Simulation summary

1. RbI (space group Pm-3m), fixed CsI cell: SCAN me* 0.32 m_0; vs experiment: unstrained RbI (Fm-3m): electron mass = 0.72 m_e (polaron mass, low temperature, cyclotron resonance)
2. GeSi3 (space group P3m1), +1.6% biaxial strain in the (0001) plane: DFT-r2SCAN me* 0.28 m_0
3. ordered In0.5Al0.5N (space group R3m), (0001) in-plane biaxial strain of -0.8%: DFT-PBEsol me* 0.13 m_0
4. antifluorite K2S: DFT-PBEsol me* 0.35 m_0
5. ZrSiC2 (space group P3m1): DFT-PBE (remark: doubtful) me* 0.24 m_0
6. CdTe: DFT-PBE me* 0.05 m_0; vs experiment: electron mass = 0.096 m_e
7. SnO2 (space group P-3m1): r²SCAN+D3(BJ) me* 0.30 m_0; vs experiment: SnO2 (P42/mnm): electron mass = 0.3 m_e (density-of-states)
8. InScAl2N4 (space group I-4): DFT-PBEsol me* 0.31 m_0
9. ScAuSi (space group F-43m): DFT-PBEsol me* 0.63 m_0
10. GeSSe (space group P3m1): r²SCAN+D3(BJ) me* 0.32 m_0
11. ZnSiN2 (space group R-3m), (0001) in-plane biaxial strain of -1.6%: DFT-PBE me* 0.44 m_0
12. TiNiGe half-Heusler: DFT-PBEsol me* 0.88 m_0
13. CdZn3O4 (space group Cm): DFT (LDA) me* 0.08 m_0
14. Ruddlesden-Popper Ba2SnO4 (space group I4/mmm), uniaxially strained by +1.6% along [001], zero transverse strain: DFT-PBEsol me* 0.38 m_0
15. zincblende ZnS: DFT-PBEsol me* 0.17 m_0; vs experiment: electron mass = 0.2 m_e (infrared cyclotron resonance in pulsed fields)
16. zincblende SiC: DFT-PBEsol me* 0.29 m_0; vs experiment: electron mass = 0.31 m_e (zincblende)
17. InP, under an applied pressure of 6 GPa: PW91 me* 0.08 m_0; vs experiment: InP (F-43m) at ambient pressure: electron mass = 0.078 m_e (298 K)
18. 2H-SnS2, (0001) in-plane biaxial strain of -2%: PBE+D3(BJ) me* 0.38 m_0
19. GaAlO3 (space group R3m), (0001) in-plane biaxial strain of +0.5%: PBE+D3(BJ) me* 0.30 m_0
20. perovskite KMgH3, uniaxial strain ∥ [111]: -1.5%: mBJ me* 0.45 m_0
21. ordered Ge0.5Si0.5C (space group R3m): GFN1-xTB (tight binding) me* 0.34 m_0
22. CuGaS2 (space group R-3m): DFT-PBEsol me* 0.30 m_0; vs experiment: CuGaS2 (I-42d): electron mass = 0.13 m_e (phase-shift-difference)
23. GaP, (001) in-plane biaxial strain of -0.75%: DFT-PBEsol me* 0.31 m_0; vs experiment: unstrained GaP (zincblende, F-43m): electron mass = 0.35 m_e (X minimum)
24. c-BN: DFT-PBEsol me* 0.38 m_0